Calculated properties

CuCo$_3$ (No. 139) | GGA-PBE | formation energy 0.1 eV/atom
ordered Sn$_{0.2}$Si$_{0.8}$C (No. 160) | PET-MAD-S 1.6+D3(BJ) (machine-learned potential) | formation energy 0.0 eV/atom
CaC2-type YC$_2$ | GGA-PBEsol | lattice constant a 3.624 Å | lattice constant c 6.150 Å | density 4.644 g/cm³ | mean distance to the nearest neighbour 1.675 Å; vs experimental value: a = 3.664, c = 6.169 Å (diffraction), density 4.53 g/cm³ (tetragonal)
ordered InP$_{0.5}$As$_{0.5}$ (No. 115), biaxial ε$_∥$ = -1.2%, (001) plane | PBE+D3 | lowest optical phonon at the zone centre (negative if imaginary) 60.50 cm⁻¹
Sn3SiO8 (Cmmm) | PBE0 | theoretical band gap 3.8 eV
ordered Hf$_{0.25}$Zr$_{0.25}$Ti$_{0.5}$O$_2$ (No. 6) | GGA-PBEsol (remark: doubtful) | mean electron effective mass 2.80 m_e
HgRb$_2$F$_4$ (No. 139), external pressure of 1.5 GPa | r²SCAN | mean electron effective mass 0.61 m_e
CdZnS2 (P-4m2), -1.5% uniaxial strain along [100] | MACE-MPA-0 (machine-learned potential) (remark: without LO-TO splitting) | highest zone-center phonon frequency 292 cm-1
SnSiGe2 (Cm), -1% uniaxial strain along [100] | LDA (remark: doubtful: the gap is so narrow that the bands may be crossed or inverted) | theoretical band gap 0.1 eV
Li$_3$Cl$_2$Br (No. 187) | GGA-PBE (remark: doubtful: the cell is unstable against strain in DFT) | elastic constant C11 53.92 GPa | elastic constant C12 25.88 GPa | elastic constant C13 8.83 GPa | elastic constant C33 77.07 GPa | elastic constant C44 -244.9 GPa
Co$_2$IrTa (No. 123), shear strain of +3.38% between the [110] and [001] directions | GGA-PBE | lowest optical phonon at the zone centre (negative if imaginary) 121.1 cm⁻¹
Sn$_3$GeSi$_8$ (No. 8), +2% [010] uniaxial strain | HSEsol | theoretical band gap 0.3 eV
B2 AlPd | GGA-PBEsol | longitudinal speed of sound in a polycrystal 5.597 km/s | transverse speed of sound in a polycrystal 2.670 km/s | elastic Debye temperature 369.7 K
ordered W$_{0.75}$Mo$_{0.25}$SSe (No. 156), biaxial ε$_∥$ = -3%, (0001) plane | GLLB-SC | mean electron effective mass 0.45 m_e
AlIn$_5$As$_6$ (No. 8) | revPBE+D3(BJ) (remark: doubtful: it includes the strain energy of another functional's geometry) | formation energy -0.2 eV/atom
trigonal Bi$_2$Mg$_3$ | PBEsol+SOC | elastic constant C44 15.63 GPa | Poisson's ratio (Hill average) 0.338 | longitudinal speed of sound in a polycrystal 3.073 km/s | transverse speed of sound in a polycrystal 1.519 km/s | elastic Debye temperature 167.7 K; vs experimental value: longitudinal speed of sound 3.12 km/s (polycrystal, resonant ultrasound spectroscopy), transverse speed of sound 1.52 km/s, Debye temperature 175 K (single crystal, calorimetric, T^3 term of low-temperature heat capacity)
ordered Ta$_{0.75}$Nb$_{0.25}$C (No. 221), biaxial ε$_∥$ = +1.6%, (001) plane | GGA-PBEsol | density of states at the Fermi level 0.348 states/eV per atom
cubic VSrO$_3$, ferromagnetic | GGA-PBEsol | density of states within about 0.4 eV of the Fermi level 0.329 states/eV per atom | spin polarisation near the Fermi level 13.85 %
HgCdSe2 (P3m1) | HSE | theoretical smallest direct gap 0.642 eV
pyrargyrite Ag$_3$SbS$_3$ (No. 161), biaxial ε$_∥$ = -2.4%, (0001) plane | PW91 | hole mass (harmonic mean over directions) 0.450 m_e
hexagonal La2O3 (P-3m1) | r²SCAN (remark: doubtful) | hole mass (harmonic mean over directions) 1.873 m_e
PbAs$_2$S$_4$ (No. 62) | GGA-PBE | lattice constant a 9.467 Å | lattice constant b 3.758 Å | lattice constant c 18.53 Å | density 4.889 g/cm³ | mean distance to the nearest neighbour 2.426 Å | shortest distance from S to its first shell of neighbours 2.283 Å; vs experimental value: a = 7.89, b = 4.19, c = 19.62 Å (diffraction, on the paper's own axes); PbAs2S4 (sartorite, P21/c): density 4.98 g/cm³
ordered PbZr$_{0.5}$Ti$_{0.5}$O$_3$ (No. 99) | GGA-PBE | formation energy -2.5 eV/atom
TiPbLa$_2$O$_6$ (No. 148), biaxial ε$_∥$ = +2.4%, (0001) plane | GGA-PBE | mean electron effective mass 2.57 m_e
NiAgIn (P3m1) | GGA-PBEsol | lattice constant a 4.430 Å | lattice constant c 5.524 Å | density 9.953 g/cm³ | mean distance to the nearest neighbour 2.673 Å | shortest distance from Ni to its first shell of neighbours 2.659 Å | longest distance from Ni to its first shell of neighbours 3.230 Å
Cd$_3$SiGe$_2$N$_6$ (No. 12), lattice fixed to that of Zn$_3$SiGe$_2$N$_6$ | r²SCAN (remark: doubtful) | hole mass (harmonic mean over directions) 0.583 m_e
CdNa$_6$Br$_8$ (No. 225) | LDA (remark: doubtful) | hole mass (harmonic mean over directions) 1.682 m_e
1T-TiSe$_2$ (No. 164), biaxial ε$_∥$ = -1%, (0001) plane | LDA (remark: doubtful: the average over energy may be far from the value at the Fermi level itself, and can even change the other way) | density of states within about 0.2 eV of the Fermi level 0.341 states/eV per atom
ordered In$_{0.5}$Al$_{0.5}$BN$_2$ (No. 156) | optB88-vdW | theoretical band gap 0.6 eV
ordered Ta$_{0.25}$Nb$_{0.75}$S$_{1.75}$Te$_{0.25}$ (No. 8) | r²SCAN+D3(BJ) | formation energy -1.2 eV/atom
ordered Hg$_{0.5}$Zn$_{0.5}$S (No. 156) | Stillinger-Weber (force field) | volume 22 Å³/atom
InAlSb2 (P-4m2), at 8 GPa | r²SCAN+D3(BJ) (remark: without LO-TO splitting) | highest zone-center phonon frequency 360 cm-1